How well do first-principles methods describe CeRu3Si2 (P6/mmm)?

Band gap. Calculations give 0.00 eV with r2SCAN and 0.00 eV with PBE. In the lab it is 0 eV (a metal, no gap).